Calculated properties

With PET-OMat-S (machine-learned potential), we obtain for monoclinic CdHg4ZnSe6 (Cm, no. 8) a volume of 29.3 Å3/atom.

Calculations on trigonal InGaN2 (P3m1, no. 156) with PBE+D4 yield a volume of 13.7 Å3/atom.

With PBEsol+D3(BJ), we obtain for 3C-AlN (+0.75% uniaxial strain along [111]) a volume of 10.4 Å3/atom. Measurements on unstrained AlN (P63mc) find a volume of 10.43 Å³/atom (diffraction).

With PBE, we obtain for NaS (F-43m) a volume of 31.9 Å3/atom. Experiment gives NaS (R-3m) a volume of 26.23 Å³/atom (diffraction).

With PET-MAD-S 1.6 (machine-learned potential), we obtain for Au5Pd3Sn8 (P-3m1) (-0.75% biaxial strain in the (0001) plane) a volume of 21.6 Å3/atom.

With PBEsol, we obtain for α-BiFeO3 (-3% uniaxial strain along [1-100]) a volume of 12.0 Å3/atom. Experimentally, unstrained BiFeO3 (R3c) has a volume of 12.48 Å³/atom (diffraction).

With SevenNet-0 (machine-learned potential), we obtain for LaHgAl3 (I4mm) a volume of 22.1 Å3/atom.

Calculations on monoclinic Cu2InGaO4 (P2/m, no. 10) with revPBE+D3(BJ) yield a volume of 12.6 Å3/atom.

With MACE-MPA-0+D3(BJ) (machine-learned potential), we obtain for tetragonal CsAuCl3 perovskite (I4/mmm, no. 139) (+2.4% uniaxial strain along [001]) a volume of 31.0 Å3/atom. Measurements on unstrained CsAuCl3 (I4/mmm) find a volume of 30.49 Å³/atom (diffraction).

Calculations on monoclinic Ti5MoN6 (C2/m, no. 12) (-3.6% uniaxial strain along [001]) with GFN1-xTB (tight binding) yield a volume of 9.0 Å3/atom.

With LDA, we obtain for hexagonal GaBN2 (P-62m, no. 189) (at 2 GPa) a volume of 10.4 Å3/atom.

With PET-OMAD-S (machine-learned potential), we obtain for cubic BeLa3PS4 (P-43m, no. 215) (+2% biaxial strain in the (001) plane) a volume of 25.3 Å3/atom.